Compound; Space group; Case; experiment; Theory; Remark; Result
triclinic Ag2BaSiS3Se; P1; -; -; PET-OMat-S+D3(BJ) (machine-learned potential); -; lowest zone-centre optic mode frequency (negative when imaginary) 20.20 cm^-1
CsBrF2; Pnnm; -; -; PBEsol; -; mean atomic volume 27.3 Å³ per atom
tetragonal Ru5TiSi4; P4/mmm; -; -; HSE06; -; lowest zone-centre optic mode frequency (negative when imaginary) 60.90 cm^-1
half-Heusler BiPdSc; -; -; -; PET-OMat-S (machine-learned potential); -; ΔHf -0.79 eV atom⁻¹
tetragonal HfCa4Ba2O8; I4/mmm; -; -; HSE06; -; ΔHf -2.90 eV atom⁻¹
monoclinic Ti2Ru2CN; Pm; -; -; HSE06; -; D(E) averaged from about 0.2 eV below to about 0.2 eV above EF 0.445 states/eV per atom
tetragonal Cs2H2S; I4/mmm; -; -; PBEsol; doubtful: two programs disagree under PBEsol; lowest zone-centre optic mode frequency (negative when imaginary) -106.3 cm^-1
tetragonal NiRhFe; I4mm; -; -; SevenNet-l3i5 (machine-learned potential); doubtful: it relaxed to a cell whose proportions differ from the given one's by over 8%; "second-order elastic constant C44 83.96 GPa; Voigt-Reuss-Hill Poisson ratio ν_VRH 0.396; longitudinal sound velocity vl (polycrystalline) 6.272 km s⁻¹; speed of sound (shear waves, polycrystal) 2.601 km s⁻¹; Debye characteristic temperature from elastic data 380.8 K"
orthorhombic AgCs2Cl; Cmcm; -; -; PET-MAD-S 1.6 (machine-learned potential); -; "Voigt–Reuss–Hill shear modulus 7.23 GPa; Hill Young's modulus EH 18.27 GPa; Voigt-Reuss-Hill Poisson ratio ν_VRH 0.264; longitudinal sound velocity vl (polycrystalline) 2.405 km s⁻¹; speed of sound (shear waves, polycrystal) 1.362 km s⁻¹; Debye characteristic temperature from elastic data 128.1 K"
delafossite silver gallium oxide; R-3m; uniaxial [0001] strain of -3%, laterally clamped; unstrained AgGaO2 (3-layer polytype, R-3m): band gap 2.5 eV (powder, diffuse reflectance); HSE06; -; calculated E_gap 2.27 eV
monoclinic SnGe5P6; Cm; P = 1.5 GPa; -; r2SCAN+D3(BJ); without LO-TO splitting; highest phonon wavenumber at q = 0 (without LO–TO splitting) 387 cm^-1
hexagonal AuSrP; P-6m2; -; -; r²SCAN; -; Debye characteristic temperature from elastic data 265.9 K
hexagonal ScSeH; P-6m2; -; -; MS2; -; harmonic mean of the directional hole effective masses 0.151 m_0
SnGe2; Imm2; -; -; optB88-vdW; -; mean atomic volume 28.2 Å³ per atom
trigonal NiPSe; P3m1; -; -; PBEsol+DMFT; -; "maximum dynamically screened moment of a d shell in the paramagnetic state 0.042 μB; maximum instantaneous local moment of a d shell 1.036 μB; quasiparticle mass enhancement 1.063"
orthorhombic MgCuAg2; Pmm2; -; -; HSE06; -; "speed of sound (shear waves, polycrystal) 1.822 km s⁻¹; Debye characteristic temperature from elastic data 239.2 K"
HfTaNbRu3; P4mm; -; -; HSE12; -; D(E) averaged from about 0.2 eV below to about 0.2 eV above EF 0.655 states/eV per atom
CsCl-type GaCo; -; P = 3 GPa; -; PBEsol; -; calculated E_gap 0.00 eV
cubic Nb3ZrC4; Pm-3m; -; -; PBEsol; -; mean atomic volume 11.4 Å³ per atom
Na2Li2ZrO4; C2/m; -; -; HSE06; -; calculated E_gap 5.10 eV
tetragonal CdNaCsSe2; I-4m2; in the CsNaCdS2 lattice; -; HSE06; -; calculated min. direct gap 2.380 eV
monoclinic ZnCdMg2Se2S2; Cm; -; -; vdW-DF-C09; -; ΔHf -1.04 eV atom⁻¹
half-Heusler BiCoHf; F-43m; -; -; r²SCAN; -; harmonic mean of the directional hole effective masses 0.363 m_0
trigonal V4Ti2CN5; P3m1; in the Ti2W4CN5 lattice; -; PBEsol; -; "D(E) averaged from about 0.4 eV below to about 0.4 eV above EF 0.549 states/eV per atom; spin polarization near the Fermi level 0.24 %; maximum spin magnetic moment on a single atom 0.476 μB"
tetragonal MgGaZnTa; I-4m2; in the TaZnGaAl lattice; -; PBEsol; -; lowest zone-centre optic mode frequency (negative when imaginary) 99.99 cm^-1
zinc-blende silicon carbide; -; ε_biax = +0.5% in the (111) plane; -; MACE-MPA-0 (machine-learned potential); -; lowest zone-centre optic mode frequency (negative when imaginary) 736.0 cm^-1
orthorhombic TaPb2ScO6; Amm2; -; -; r²SCAN; -; "lowest zone-centre optic mode frequency (negative when imaginary) 45.83 cm^-1; directionally averaged lattice thermal conductivity κL at 300 K 2.094 W/mK; directionally averaged lattice thermal conductivity at 300 K without isotope scattering 2.095 W/mK"
CaPdO3; P63mc; -; -; SevenNet-0 (machine-learned potential); -; lowest zone-centre optic mode frequency (negative when imaginary) -204.5 cm^-1
orthorhombic Zn2Cd2MgS5; Imm2; -; -; BLYP; -; "speed of sound (shear waves, polycrystal) 2.449 km s⁻¹; Debye characteristic temperature from elastic data 280.9 K"
rhombohedral Al4GaN5; R3m; -; -; PET-OMat-S (machine-learned potential); -; "lowest zone-centre optic mode frequency (negative when imaginary) 111.9 cm^-1; directionally averaged lattice thermal conductivity κL at 300 K 120.5 W/mK; lattice contribution to the thermal conductivity normal to the c axis at 300 K 152.5 W/mK; directionally averaged lattice thermal conductivity at 300 K without isotope scattering 124.7 W/mK"
rhombohedral InSbNAs; R3m; -; -; vdW-DF-C09; -; D(E) averaged from about 0.2 eV below to about 0.2 eV above EF 0.389 states/eV per atom
monoclinic Al2B4AsP5; Cm; -; -; PET-OMat-S (machine-learned potential); -; "Voigt–Reuss–Hill shear modulus 82.68 GPa; Hill Young's modulus EH 198.8 GPa; maximum zone-centre vibrational frequency of the computational cell 721.4 cm^-1; mixing energy relative to AlB2As3 and AlB2P3 in the P3m1 structure 0.960 meV/atom; Voigt-Reuss-Hill Poisson ratio ν_VRH 0.203; empirical Vickers hardness estimate 12.48 GPa"